Simulation summary

Q: What does LDA+U give for InCu2ScO4 [C2/m, no. 12]?
A: The theoretical Eg is 1.4 eV.

Task: estimate the rVV10 result for Mo3CrO12 [Pm, no. 6].
Answer: theoretical Eg 1.1 eV

In experiments on GeO2 (rutile, P42/mnm) at ambient pressure, the band gap is 4.68 eV (10 K, optical absorption).
Task: estimate the GW (G0W0@PBE) result for GeO2 [P4_12_12, no. 92] (P = 6 GPa).
Answer: theoretical Eg 5.6 eV

Task: estimate the GGA-PBE result for YCd4PO4 [P4/mmm] (+2.4% biaxial strain in the (001) plane).
Answer: theoretical Eg 0.0 eV

Task: estimate the r2SCAN meta-GGA result for RuZrSr3O7 [I4mm, no. 107] (P = 4 GPa).
Answer: theoretical Eg 0.0 eV

Task: estimate the HSE06 hybrid DFT result for ordered CdS0.5Te0.5 [P3m1, no. 156] (ε_[11-20] = +1%, uniaxial).
Answer: theoretical Eg 0.8 eV

As measured, ScLaO3 (Pnma) has a band gap of 6.0 eV (onset of optical conductivity).
Task: estimate the WC result for ScLaO3 [P3m1, no. 156].
Answer: theoretical Eg 3.5 eV

Q: What does GGA-PBE give for a sheet of NbCoS4 (uniaxial Δa/a0 = +1.5%, with a the shortest lattice vector) (remark: doubtful: the gap is so narrow that the bands may be crossed or inverted)?
A: The theoretical Eg is 0.1 eV.

Q: What does GGA-PBEsol give for BiIn7Au4 [Amm2, no. 38] ((100) biaxial strain, ε = +1.6%)?
A: The theoretical Eg is 0.0 eV.

Task: estimate the HSE06 hybrid DFT result for Pb2ZrTiO6 [Amm2].
Answer: theoretical Eg 3.7 eV

Q: What does GGA-PBE give for Sr2HfZrO6 [Fm-3m] (at 5 GPa)?
A: The theoretical Eg is 3.6 eV.

Q: What does HSE06@PBE give for SnCdO2 [P4mm, no. 99]?
A: The theoretical Eg is 1.1 eV.

Task: estimate the r2SCAN meta-GGA result for ordered Al0.5Ga0.5As [P4/mmm, no. 123].
Answer: theoretical Eg 0.0 eV

Task: estimate the r2SCAN meta-GGA result for TiTaRu2Si4 [P2/m].
Answer: theoretical Eg 0.0 eV

Task: estimate the GGA-PBE result for In2GaAlN4 [Cm] (-1% biaxial strain in the (001) plane).
Answer: theoretical Eg 0.7 eV

Q: What does HSE06 hybrid DFT give for GeHfO4 [Cmmm, no. 65]?
A: The theoretical Eg is 3.2 eV.

Q: What does PBE0@PBE give for NaLiO [P4/nmm, no. 129] ((001) biaxial strain, ε = -1.6%)?
A: The theoretical Eg is 5.9 eV.

Q: What does GGA-PBEsol give for ordered ZrSn0.5Si0.5O4 [I-4m2, no. 119] ((001) biaxial strain, ε = +1%)?
A: The theoretical Eg is 3.3 eV.

Q: What does HSE06@PBE give for a sheet of In3Ga5Se8 (-1% biaxial strain in its plane)?
A: The theoretical Eg is 2.9 eV.

Task: estimate the GGA-PBEsol result for Sb3N5 [Imm2, no. 44] (remark: doubtful: it relaxed to a cell whose proportions differ from the given one's by over 8%).
Answer: theoretical Eg 0.0 eV

Task: estimate the HSE06@PBE result for Sn3GeO8 [Immm].
Answer: theoretical Eg 2.4 eV

Task: estimate the GW (G0W0@LDA) result for ordered Hf0.5Zr0.5O2 [P-4m2, no. 115] ((001) biaxial strain, ε = +1.5%).
Answer: theoretical Eg 5.8 eV

Measurements on Ga1.5Al0.5O3 (alloy, monoclinic beta, C2/m) find a band gap of 5.15 eV (film, XPS energy loss onset).
Task: estimate the GLLB-SC result for ordered Ga1.5Al0.5O3 [Cm, no. 8] (P = 5 GPa).
Answer: theoretical Eg 5.0 eV

Experimentally, Mo0.5Ru0.5 (alloy) at ambient pressure has a band gap of 0 eV (a metal, no gap).
Task: estimate the rev-vdW-DF2 result for MoRu [P-6m2] (at 7.5 GPa).
Answer: theoretical Eg 0.0 eV

Q: What does revTPSS give for Hf8C5 [R-3m, no. 166] ((0001) biaxial strain, ε = +1%)?
A: The theoretical Eg is 0.0 eV.

Experimentally, unstrained S (orthorhombic, Fddd) has a band gap of 2.6 eV.
Q: What does vdW-DF-C09 give for S [Pm-3m] (+1.5% uniaxial strain along [111])?
A: The theoretical Eg is 0.0 eV.

Task: estimate the HSE06@PBE result for Sn6SiO8 [P6_3mc, no. 186] (ε_[0001] = +0.5%, uniaxial).
Answer: theoretical Eg 2.6 eV

Q: What does GGA-PBE give for ordered Ti0.5Zr0.5Ge [P-6m2, no. 187]?
A: The theoretical Eg is 0.0 eV.

Q: What does r2SCAN meta-GGA give for ScLaB2S6 [R-3, no. 148] (in the LuScB2S6 lattice)?
A: The theoretical Eg is 2.3 eV.

Task: estimate the GGA-PBEsol result for AlCr3N [Pm-3m, no. 221] (in the Cr3GaN lattice).
Answer: theoretical Eg 0.0 eV

Q: What does GW (G0W0@PBE) give for Cs2S [Fm-3m, no. 225]?
A: The theoretical Eg is 3.2 eV.

Task: estimate the PBE0@PBE result for MgGeO2 [Cmc2_1, no. 36] (ε_[010] = +1.5%, uniaxial).
Answer: theoretical Eg 3.5 eV